{"compound": "zinc-blende GaP", "space_group": "F-43m", "observed": "volume 20.24 Å³/atom (diffraction)", "method": "PBEsol", "V/N [A^3/atom]": 20}
{"compound": "MoWSe4", "system": "two-dimensional structure", "method": "HSE06@PBE", "calculated energy gap [eV]": 2.0}
{"compound": "Al3Ag", "system": "(111) film, about 9 Å thick, with Sn for the outermost Ag", "method": "PBE", "calculated energy gap [eV]": 0.0}
{"compound": "Ca2NiH4", "space_group": "Cmmm", "method": "PBEsol", "DOS near EF (about ±0.4 eV) [states/eV per atom]": 0.297}
{"compound": "AgCuAu3Sn3", "space_group": "Pm", "system": "Cd_{Au} defect (site 3 of 3), Cd doping level: 8.33%", "method": "PBE", "DOS near EF (about ±0.4 eV) [states/eV per atom]": 0.409}
{"compound": "Th4O4Se3S", "space_group": "I4mm", "method": "SevenNet-0 (machine-learned potential)", "V/N [A^3/atom]": 19}
{"compound": "Ta2Ga3", "space_group": "P4/m", "system": "Cd substituting for Ga (next to 4 Ga and 8 Ta), 1 in 18", "method": "PBE", "energy of substitution [eV]": 0.6}
{"compound": "PbSi4Ge5", "space_group": "I-4m2", "system": "C_{Ge} defect (site 1 of 3), 1/25 substitution", "method": "PBE", "DOS near EF (about ±0.4 eV) [states/eV per atom]": 0.140}
{"compound": "In5GaAs6(010) surface", "space_group": "Cm", "system": "19.5 Å thin film", "method": "r2SCAN", "remark": "doubtful: it includes the strain energy of another functional's geometry", "specific surface energy [J m-2]": 0.6}
{"compound": "rock-salt InN(110) surface", "space_group": "Fm-3m", "system": "8.2 Å thin film", "method": "PBEsol", "avg. NN distance rNN [Å]": 2.260, "vertical distance between the film's topmost and bottommost nuclei [Å]": 6.513, "shortest interatomic distance d_min [Å]": 2.206}
{"compound": "AgCrSeTe(11-20) surface", "space_group": "R3m", "system": "5.6 Å thin film", "method": "PBEsol", "work function [eV]": 4.8}
{"compound": "Sb4S4BrI3", "space_group": "Pm", "system": "As_{S} defect (site 3 of 4), 1/8 substitution", "method": "PBE+D3(BJ)", "remark": "doubtful", "total spin moment per cell [Bohr magnetons]": 1}
{"compound": "HfZrSSe3", "space_group": "P3m1", "system": "Zr_{Se}^0 defect (site 2 of 3), 24-atom simulation cell, with respect to the elemental phases", "method": "PBE+D3(BJ)", "formation enthalpy [eV]": 2.8}
{"compound": "GaBAs2", "space_group": "R3m", "system": "Si substituting for Ga, 1 in 7", "method": "PET-OMAD-S+D3(BJ) (machine-learned potential)", "energy of substitution [eV]": 0.3}
{"compound": "HfTiC2", "space_group": "R-3m", "method": "PBE", "cell parameter a [Å]": 3.187, "unit-cell parameter c [Å]": 15.54}
{"compound": "MoS2", "system": "two-dimensional structure", "method": "HSE06", "calculated widest gap in the density of states around EF [eV]": 2.242, "calculated HOMO-LUMO energy gap ΔEHL [eV]": 2.242}
{"compound": "AlRu", "space_group": "R-3m", "method": "WC", "DOS near EF (about ±0.4 eV) [states/eV per atom]": 0.754}
{"compound": "Nb2W3S5Se5", "space_group": "Cm", "method": "PBE+D3(BJ)", "V/N [A^3/atom]": 19}
{"compound": "WSSe", "space_group": "P-3m1", "system": "two-dimensional structure, layer count 1", "method": "LDA (VWN)", "remark": "doubtful", "CBM effective mass [m0]": 0.62}
{"compound": "trigonal Se", "space_group": "P3_221", "observed": "a = 4.36, c = 4.95 Å (gray, 298 K)", "method": "PBE+D3(BJ)", "cell parameter a [Å]": 4.112, "unit-cell parameter c [Å]": 5.098}
{"compound": "ZrAg", "space_group": "R-3m", "method": "PBEsol", "DOS near EF (about ±0.4 eV) [states/eV per atom]": 0.908}
{"compound": "Cd2Zn8Te5SSe4", "space_group": "Pm", "method": "LDA", "CBM effective mass [m0]": 0.08}
{"compound": "ScCu2N2Cl(11-20) surface", "space_group": "P-6m2", "system": "4.8 Å thin film", "method": "r2SCAN", "avg. NN distance rNN [Å]": 1.977, "vertical distance between the film's topmost and bottommost nuclei [Å]": 4.388, "shortest interatomic distance d_min [Å]": 1.881}
{"compound": "T2-MgAl2C2", "system": "P_{C} defect, P doping level: 8.33%", "method": "PBEsol", "remark": "doubtful", "total spin moment per cell [Bohr magnetons]": 0.096, "maximum local spin moment [Bohr magnetons]": 0.001}
{"compound": "orthorhombic NiGe(010) surface", "system": "6.9 Å thin film", "method": "PBEsol", "avg. NN distance rNN [Å]": 2.321, "vertical distance between the film's topmost and bottommost nuclei [Å]": 5.227, "shortest interatomic distance d_min [Å]": 2.308}
{"compound": "In2GaAlO6", "space_group": "R3", "system": "Al_{In}^0 defect (site 1 of 2), 40-atom simulation cell, with respect to the elemental phases", "method": "PBE+D3", "remark": "doubtful: it includes the strain energy of another functional's geometry", "formation enthalpy [eV]": -3.3}
{"compound": "Ag2GeO3", "space_group": "Pmmn", "system": "(100) surface, 7.6 Å film", "method": "r2SCAN", "specific surface energy [J m-2]": 0.7}
{"compound": "zinc-blende SiGe(110) surface", "space_group": "F-43m", "system": "H-terminated 21.8 Å slab", "method": "HSE06@PBE", "electron affinity χ [eV]": 3.4}
{"compound": "Hf4CN3(010) surface", "space_group": "C2/m", "system": "8.0 Å thin film", "method": "r2SCAN", "avg. NN distance rNN [Å]": 2.170, "vertical distance between the film's topmost and bottommost nuclei [Å]": 6.428, "shortest interatomic distance d_min [Å]": 2.093}
{"compound": "MnCo(11-20) surface", "space_group": "P-6m2", "system": "8.5 Å thin film", "method": "PBEsol", "remark": "doubtful", "work function [eV]": 4.5}
{"compound": "Mo3WSi8", "space_group": "Immm", "method": "SevenNet-l3i5 (machine-learned potential)", "V/N [A^3/atom]": 14}
{"compound": "MgZnTe2", "space_group": "R3m", "system": "(11-20) surface, 4.4 Å film", "method": "HSE06@PBE", "calculated energy gap [eV]": 3.4}